ordered CsCl0.75Br0.25 in No. 221, neutral V_{Cs} (next to 2 Br and 4 Cl), periodic cell with 32 atoms | r²SCAN | highest spin moment of any atom 0.168 Bohr magnetons
FePO4 in P-1 | HLE16 | highest spin moment of any atom 4.028 Bohr magnetons; vs measured: FePO4 (Pnma): ordered moment 4.15 μB (for Fe, at 2 K, by neutron diffraction, on a powder)
TiF2 (titanium difluoride) in No. 225 | GGA-PBEsol | highest spin moment of any atom 1.685 Bohr magnetons
orthorhombic gadolinium fluoride(010), 10.4 Å thick film | TASK | highest spin moment of any atom 6.756 Bohr magnetons
Sr2CoNbO6 in Fm-3m, Zn substituting for Co, 1 in 4 | GAM | highest spin moment of any atom 2.974 Bohr magnetons
Ba2LaNbO6 in C2/m, Ir substituting for Nb, 1 in 4 | r²SCAN (remark: doubtful: two programs disagree under PBEsol) | highest spin moment of any atom 0.986 Bohr magnetons
UVMoO6 in No. 8 | mTASK | highest spin moment of any atom 1.867 Bohr magnetons
Pb2MoO5 in C2/m, H substituting for O (site 3 of 4), 1 in 20 | r2SCAN+rVV10 (remark: doubtful: differences from other cells or methods may come from unequal k-meshes, smearings or other settings) | highest spin moment of any atom 0.397 Bohr magnetons
UAgCu4 in F-43m | HSE (remark: not the ground state) | highest spin moment of any atom 2.019 Bohr magnetons
K3Ir2O6 in R-3, neutral Ir vacancy (site 1 of 3), 44-atom cell | r²SCAN (remark: doubtful: differences from other cells or methods may come from unequal k-meshes, smearings or other settings) | highest spin moment of any atom 1.029 Bohr magnetons
CsRb2IrO4 in No. 119 | r²SCAN | highest spin moment of any atom 0.784 Bohr magnetons
Na2MnSnSe4 in No. 82 | GGA-PBEsol | highest spin moment of any atom 4.112 Bohr magnetons
NiTi2O5 in Cmcm, (001) surface, 9.8 Å film | r2SCAN+rVV10 | highest spin moment of any atom 1.655 Bohr magnetons
YIr2O6 in P-31m, (11-20) surface, 5.2 Å film | r²SCAN (remark: not the ground state) | highest spin moment of any atom 0.649 Bohr magnetons
MgVO3 in No. 63 | r2SCAN+rVV10 | highest spin moment of any atom 0.787 Bohr magnetons
beta-cobalt pyroarsenate(110) in No. 12, 5.0 Å thick film | HISS | highest spin moment of any atom 2.694 Bohr magnetons